At the LDA level, a sheet of PbBr2 [R-3m] (1 layer) shows a calculated smallest direct gap of 3.003 eV. Measurements on bulk PbBr2 (Pnma) find an optical gap of 3.97 eV (8 K, polarized reflectance).